Simulation summary

Within PBE+D3(BJ), HfZrS4 (P2/m) is found to have a V/N of 22 A^3/atom.
CoRhAs (P-62m) was studied in PET-OMat-S (machine-learned potential), where its V/N equals 14 A^3/atom. As measured, CoRhAs (Pnma) has a volume of 12.99 Å³/atom (diffraction).
Within DFT (r2SCAN), delta-TaN (Fm-3m) is found to have an average DOS within approximately ±0.4 eV of the Fermi level of 0.394 states/eV per atom.
Within HSE06@PBE, zirconium germanate (P21212) is found to have a calculated E_g^dir of 4.511 eV.
BiSbTe3 (R3m) (-2.25% biaxial (0001) strain at constant perpendicular cell length) was studied in CHGNet 0.3.0+D3(BJ) (machine-learned potential), where its strain energy equals 8.866 meV per atom and its half-trace of the in-plane stress tensor (compression negative) equals -2.127 GPa.
CsCl-type LaMg was studied in PBE+D3, where its average DOS within approximately ±0.2 eV of the Fermi level equals 1.014 states/eV per atom and its average Fermi velocity equals 3.731 10⁵ m/s.
Within Stillinger-Weber (force field), Hg4SeTe3 (P-43m) (-1.2% uniaxial strain along [111]) is found to have a V/N of 32 A^3/atom.
NaCl-type iron mononitride was studied in DFT (r2SCAN) (remark: not the ground state; doubtful: it includes the strain energy of another functional's geometry), where its E_f equals 0.2 eV atom⁻¹.